Simulation summary

HSE06@PBE predicts that CdS (P63mc) ((10-10) plane strained biaxially by +1%) has a computed smallest direct gap of 1.978 eV. Experiment gives unstrained CdS (sphalerite, F-43m) a band gap of 2.42 eV (298 K).
HSE06 predicts that CdSe (P3221) has a computed smallest direct gap of 1.065 eV. Measurements on CdSe (P63mc) find a band gap of 1.7 eV (300 K).
B3LYP predicts that In2TeSe (R3m) has a computed smallest direct gap of 0.889 eV.
HSE06 gives Sc8InGaAl2N12 (P-1) ((001) biaxial strain, ε∥ = -4.5%, ε⊥ = 0) a computed smallest direct gap of 1.678 eV.
PBEsol gives SnGeSi4O12 (C2) ((001) plane strained biaxially by -2.4%) a computed smallest direct gap of 3.773 eV.
GW (G0W0 from PBE) gives CaAl2ZrO6 (P4/mmm) a computed smallest direct gap of 4.008 eV.
PBE0@PBE gives Ga2BP3 (Imm2) (at a pressure of 10 GPa) a computed smallest direct gap of 2.471 eV.
GW (G0W0 from PBE) gives Ba2HfPbO6 (P4/mmm) a computed smallest direct gap of 1.519 eV.
PBEsol gives wurtzite InP (P63mc) a computed smallest direct gap of 0.557 eV. When InP (P63mc) is measured, the band gap is 1.42 eV (nanostructure, 300 K, photoluminescence).
PW91 predicts that PbCdF4 (P4/mmm) (-1.5% uniaxial strain along [110]) has a computed smallest direct gap of 3.597 eV.
HSE06@PBE predicts that Cd5ZnS5Se (P3m1) (at 1 GPa) has a computed smallest direct gap of 1.574 eV.
PBEsol gives CsSnIBr2 perovskite (P4/mmm) (remark: doubtful: the gap is so narrow that the bands may be crossed or inverted) a computed smallest direct gap of 0.077 eV. Experiment gives CsSnIBr2 (alloy, Pm-3m) a band gap of 1.65 eV (optical absorption onset).